Simulation summary

ordered In0.2Al0.8P0.4As0.6(11-20) [R3m], 4.0 Å thin film / PBEsol / surface energy 0.64 J/m²
NbSiAs [P4/nmm] / r2SCAN / lattice constant a 3.502 Å / lattice constant c 7.915 Å [experiment: a = 3.491, c = 7.899 Å (diffraction)]
InGaNAs(11-20) [R3m], 3.6 Å thin film / LDA / electron affinity 4.01 eV
arsenic(III) selenide [C2/m], nanosheet, layer number N = 1 / PBE+rVV10L (remark: doubtful: it includes the strain energy of another functional's geometry) / energy of formation -0.05 eV per atom
mercuric telluride(10-10) [P3221], 11.0 Å thin film / LDA / calculated smallest direct gap 1.017 eV [experiment: bulk HgTe (F-43m): band gap 0.0 eV (300 K)]
hexagonal-diamond germanium(10-11), 7.8-Å-thick slab passivated with hydrogen / LDA / electron affinity 3.37 eV
epsilon-indium(II) selenide, nanosheet, layer number N = 1 / rSCAN / ionization potential 6.35 eV
YLuSe2F2 [R-3m], Hf on the Lu site (Hf(Lu)), 1 out of 4 / PBEsol / calculated widest gap near the Fermi level 1.358 eV / calculated gap between filled and empty levels 0.000 eV
SiGeN2O [P21] / r2SCAN / bulk modulus 103 GPa
caesium dichloroiodide(11-20) [R-3m], 15.0 Å thin film / HSE06@PBE / ionization potential 6.40 eV
Mg2Ni [I4/mcm] / LDA / volume 16.1 Å³ per atom [experiment: Mg2Ni (P6222): volume 17.17 Å³/atom (diffraction)]
ordered W0.25Mo0.75S0.75Te1.25 [P1], P on the S site (P(S)) (site 3 of 3), 1 out of 6 / r2SCAN+rVV10 / substitution energy 1.54 eV
WSTe [R3m], nanosheet, layer number N = 1 / LDA (remark: doubtful) / electron affinity 4.70 eV
ZnIn2TeSe3 [Cm] / PBEsol / energy of formation -0.49 eV per atom
Mg4MnO5 [R-3m] / PBE / lattice constant a 3.034 Å / lattice constant c 37.31 Å
WC-type molybdenum monophosphide / PBEsol / volume 14.2 Å³ per atom [experiment: volume 14.35 Å³/atom (diffraction)]